Calculated properties

With r2SCAN+D3(BJ)-ATM, we obtain for hexagonal CaSr₂I₆ (space group No. 189) a heat of formation of -2.10 eV per atom.
With r²SCAN, we obtain for CdSbO2Cl (space group P21/m) a heat of formation of -1.42 eV per atom.
With rSCAN, we obtain for rhombohedral CuAuSr₂ (space group No. 160) (remark: doubtful: it includes the strain energy of another functional's geometry) a heat of formation of -0.41 eV per atom.
With GGA-PBEsol, we obtain for tetragonal ZnAgPd (space group No. 107) a heat of formation of -0.28 eV per atom.
Calculations on TaNb2Pt3Al6 (space group Cmmm) with MS2 (remark: doubtful: it includes the strain energy of another functional's geometry) yield a heat of formation of -0.64 eV per atom.
With PET-OMat-S (machine-learned potential), we obtain for monoclinic GaNaRb₂I₄ (space group No. 10) a heat of formation of -1.25 eV per atom.
With r2SCAN+D3(BJ)-ATM, we obtain for monoclinic Zn₇Se₂S₄Te (space group No. 8) a heat of formation of -0.88 eV per atom.
Experimentally, PbCsI3 (Pnma) has a formation enthalpy of -538.9 kJ/mol (solution calorimetry in DMSO). With PET-OMat-S (machine-learned potential), we obtain for orthorhombic PbCsI₃ (space group No. 63) a heat of formation of -1.17 eV per atom.
With MS2, we obtain for orthorhombic TaMo₂TiSi₄ (space group No. 25) (remark: doubtful: it includes the strain energy of another functional's geometry) a heat of formation of -0.22 eV per atom.
With GGA-PBEsol, we obtain for antiperovskite ZnCo₃C a heat of formation of -0.07 eV per atom.
Calculations on cubic InCo (space group No. 221) with LAK yield a heat of formation of 0.27 eV per atom.
Calculations on Ca3AsBr3 (space group Pm-3m) with GGA-PBEsol yield a heat of formation of -1.89 eV per atom.
With vdW-DF3-opt1, we obtain for monoclinic ordered La₃N₂Se₀.₅S₀.₅ (space group No. 12) a heat of formation of -1.78 eV per atom.
With r2SCAN+D3(BJ), we obtain for monoclinic Bi₃SbTe₆ (space group No. 8) a heat of formation of -0.23 eV per atom.
With optB86b-vdW, we obtain for rhombohedral C₂GeSi₂ (space group No. 166) (remark: doubtful: it includes the strain energy of another functional's geometry) a heat of formation of 0.85 eV per atom.
Calculations on orthorhombic SnIn₂TeO₈ (space group No. 65) with r²SCAN yield a heat of formation of -1.60 eV per atom.